First-principles data

When Sr$_2$Cs$_2$SbAsO$_6$ in P2$_1$ is calculated with r2SCAN, the shear modulus is 11 GPa and the Young's modulus is 31 GPa.
When PtBe2 in Fddd is calculated with r2SCAN, the shear modulus is 99.7 GPa and the Young's modulus is 256 GPa.
We ran PBEsol on the scandium zirconium nitride ScZrN$_2$ in R-3m and found that its shear modulus is 165 GPa and its Young's modulus is 402 GPa.
When Ti$_{18}$MnMg$_4$LiN$_{24}$ in Immm is calculated with r2SCAN, the shear modulus is 192 GPa and the Young's modulus is 460 GPa.
We ran r²SCAN+rVV10 on GeSbSe in Cmm2 and found that its shear modulus is 15 GPa and its Young's modulus is 39 GPa.
When SnSb4As3 in R3m is calculated with r2SCAN, the shear modulus is 18 GPa and the Young's modulus is 47 GPa.
We ran r2SCAN on La$_2$Si$_2$O in Pmmn and found that its shear modulus is 37 GPa and its Young's modulus is 93 GPa.
We ran r2SCAN on the scandium beryllium silicide ScBeSi in P6$_3$/mmc and found that its shear modulus is 90 GPa and its Young's modulus is 209 GPa.
We ran r2SCAN on CaLa2Cu2ZnSb4 in I-42d and found that its shear modulus is 43 GPa and its Young's modulus is 105 GPa.
When the niobium vanadium oxide Nb$_{11}$VO$_{12}$ in I4/mmm is calculated with r²SCAN+U, the shear modulus is 152 GPa and the Young's modulus is 379 GPa.
When AlNi (Pm-3m) is measured, the shear modulus is 76 GPa and the Young's modulus is 206 GPa (B2). We ran r2SCAN on B2 AlNi and found that its shear modulus is 85 GPa and its Young's modulus is 220 GPa.
When TeSeO$_4$ in P2$_1$ is calculated with r²SCAN+rVV10, the shear modulus is 26 GPa and the Young's modulus is 63 GPa.
We ran r2SCAN on TiZrMg$_2$K$_4$Si$_4$ in P-42m and found that its shear modulus is 19 GPa and its Young's modulus is 47 GPa.
When the tungsten manganese cobalt boride W$_2$MnCoB$_2$ in Pmn2$_1$ is calculated with r2SCAN, the shear modulus is 194 GPa and the Young's modulus is 482 GPa.
When CaSO4 (Cmcm) is measured, the shear modulus is 29.3 GPa (295 K, Voigt-Reuss-Hill average of measured elastic constants). When CaSO4 (anhydrite, Cmcm) is measured, the Young's modulus is 87 GPa. When CaSO$_4$ in Pnma is calculated with r²SCAN+rVV10, the shear modulus is 32 GPa and the Young's modulus is 81 GPa.
We ran r2SCAN on MnCoSi4 in Cmce and found that its shear modulus is 139 GPa and its Young's modulus is 335 GPa.
When BaSrHgGe in Imma is calculated with r2SCAN, the shear modulus is 15 GPa and the Young's modulus is 39 GPa.
When the cesium copper oxide Cs$_3$CuO$_3$ in P2$_1$/c is calculated with r²SCAN+U, the shear modulus is 10 GPa and the Young's modulus is 27 GPa.
We ran r²SCAN+U on the lead titanium vanadium oxide Pb$_2$TiVO$_6$ in Pmm2 and found that its shear modulus is 46 GPa and its Young's modulus is 114 GPa.
When Th$_2$CO$_2$ in P-3m1 is calculated with r2SCAN, the shear modulus is 84 GPa and the Young's modulus is 216 GPa.
We ran r²SCAN+rVV10 on Ba3ZnTe2S3 in P63/m and found that its shear modulus is 14 GPa and its Young's modulus is 36 GPa.
We ran r²SCAN+rVV10 on Ge$_3$TeSe$_2$ in P-3m1 and found that its shear modulus is 20 GPa and its Young's modulus is 48 GPa.
When NH$_4$In$_4$I$_5$ in P-4 is calculated with r2SCAN, the shear modulus is 5 GPa and the Young's modulus is 14 GPa.
We ran r²SCAN+U on AlCrO3 in R3c and found that its shear modulus is 141 GPa and its Young's modulus is 355 GPa.
We ran r2SCAN on Be$_2$B$_2$O$_5$ in Cc and found that its shear modulus is 163 GPa and its Young's modulus is 388 GPa.
When the Li-Ta-Co-In compound LiTaCoIn in F-43m is calculated with r²SCAN+rVV10, the shear modulus is 88 GPa and the Young's modulus is 222 GPa.
We ran r²SCAN+rVV10 on the zinc indium tin phosphide ZnIn$_2$SnP$_4$ in I-42m and found that its shear modulus is 38 GPa and its Young's modulus is 97 GPa.
When Al$_6$Be$_6$C$_3$Se$_5$S$_4$ in P2 is calculated with r2SCAN, the shear modulus is 65 GPa and the Young's modulus is 159 GPa.
When Ag2MgGeS4 in I-4 is calculated with r2SCAN, the shear modulus is 16 GPa and the Young's modulus is 45 GPa.
We ran r2SCAN on Tm$_6$Ca$_2$CP$_6$ in Fm-3m and found that its shear modulus is 51 GPa and its Young's modulus is 126 GPa.
We ran r2SCAN on BeZr6I12 in R-3 and found that its shear modulus is 13 GPa and its Young's modulus is 31 GPa.
When the yttrium titanium oxide YTiO$_3$ in Pca2$_1$ is calculated with r²SCAN+U, the shear modulus is 76 GPa and the Young's modulus is 187 GPa.